Calculated properties

Q: What does DFT (r2SCAN) give for monoclinic CaH4O2Br2 (C2/m)?
A: The volume is 19.2 Å³ per atom.

Task: estimate the AM05 result for tetragonal intermetallic AgLa2 (P4/mmm).
Answer: volume 29.2 Å³ per atom

Q: What does DFT (r2SCAN) give for CsCl-type VRu?
A: The volume is 13.4 Å³ per atom.
In the lab, it shows a volume of 13.37 Å³/atom (diffraction).

Task: estimate the DFT (r2SCAN) result for orthorhombic gold arsenide AuAs (Cmcm).
Answer: volume 21.6 Å³ per atom

Q: What does AM05 give for tetragonal tantalum nickel aluminum germanide Ta2Ni4Al3Ge3 (I4/mmm)?
A: The volume is 13.3 Å³ per atom.

Task: estimate the HSE06+D3(BJ) result for orthorhombic CuGeO3 (+0.5% equibiaxial strain in (001)) (remark: not the ground state).
Answer: volume 11.8 Å³ per atom
Experiment gives unstrained CuGeO3 (Pmma) a volume of 11.95 Å³/atom (diffraction).

Q: What does BEEF-vdW give for orthorhombic barium tin zinc antimonide BaSnZnSb2 (Cmc2_1) (at 2 GPa)?
A: The volume is 30.9 Å³ per atom.

Q: What does DFT-PBEsol give for orthorhombic intermetallic TaWAl (Fmm2)?
A: The volume is 16.2 Å³ per atom.

Q: What does SevenNet-0 (machine-learned potential) give for Nb8AsP7 (Cmm2) (at 3 GPa)?
A: The volume is 16.2 Å³ per atom.

Task: estimate the r2SCAN+rVV10 result for tetragonal potassium gold oxide KAuO (I4/mmm).
Answer: volume 21.0 Å³ per atom

Q: What does GFN1-xTB (tight binding) give for trigonal Sn7Ge4Si (P3m1) (+0.8% equibiaxial strain in (0001))?
A: The volume is 29.5 Å³ per atom.

Q: What does r2SCAN+D3(BJ) give for trigonal TiSn3S4Se4 (P3m1)?
A: The volume is 23.9 Å³ per atom.